| crystal | space group | case | functional | remark | result | observed |
|---|---|---|---|---|---|---|
| orthorhombic ZnGeN₂ | - | biaxially strained by +1.5% in the (001) plane | DFT-r2SCAN | - | average volume per atom 12 A^3/atom | unstrained ZnGeN2 (Pna21): volume = 11.40 Å³/atom (diffraction) |
| La₂AuCu | Pm, #6 | - | DFT (LDA) | - | density of states within about 0.2 eV of the Fermi energy 0.892 states/eV per atom; Fermi velocity averaged over the Fermi surface 2.826 10⁵ m/s | - |
| NaSeO₄ | P-1, #2 | - | DFT-HSE06 | without LO-TO splitting | highest phonon wavenumber at q = 0 (without LO–TO splitting) 991 cm^-1 | - |
| HfSnO₄ | Pnc2, #30 | - | r2SCAN+D3(BJ)-ATM | - | average ε∞ 4.261; long-wavelength index of refraction (isotropic average) 2.064 | - |
| SnNbAsO₆ | P312, #149 | - | HISS | - | theoretical direct band gap 3.164 eV; hole eff. mass (directional harmonic avg.) 1.706 m_0 | - |
| Cd2Zr3O8 | C2/m | - | DFT-r2SCAN | - | d_min(O–first shell) 2.054 Å; longest O–neighbour distance in the first coordination sphere 2.371 Å | - |
| CsBeBr₃ | C2/m, #12 | - | AM05 | - | conduction-band effective mass 0.34 m_0 | - |
| Cd₃ZnS₃Se | R3m, #160 | - | Stillinger-Weber (force field) | - | polycrystalline shear modulus in the Voigt-Reuss-Hill approximation 38.41 GPa; VRH-averaged elastic modulus E 96.24 GPa; C11 118.0 GPa; C12 40.58 GPa; C13 35.59 GPa; C33 124.1 GPa | - |
| Cd₂B | P-3m1, #164 | using the Mg₂B cell parameters | DFT-HSE06 | - | theoretical energy band gap 0.0 eV | - |
| InGaZnO₄ | R3m, #160 | uniaxial [1-100] strain of -0.75% | DD-r2SCANH+SOC | - | theoretical energy band gap 4.0 eV | unstrained InGaZnO4 (R-3m): band gap = 3.5 eV (single crystal) |
| Ag2CdHfS2Te2 | Fmm2 | - | rev-vdW-DF2 | - | wavenumber of the lowest-lying optical phonon at the Brillouin zone centre (negative if imaginary) 19.35 cm^-1 | - |
| B7PSb6 | I-4m2 | - | r2SCAN+SOC | - | formation energy per atom 0.3 eV per atom | - |
| Zn₂Sc₂Zr | I4/mmm, #139 | - | DFT-r2SCAN | - | formation energy per atom -0.2 eV per atom | - |
| MoRu₇ | Fmm2, #42 | - | DFT-r2SCAN | - | average volume per atom 14 A^3/atom | - |
| Rb2TeO2F4 | I4/m | -2.4% uniaxial strain along [001] | HSE12 | - | theoretical direct band gap 5.836 eV | - |
| CdI2-type HfS₂ | - | - | LDA (VWN) | - | theoretical energy band gap 0.9 eV | band gap = 2.0 eV (1T layered) |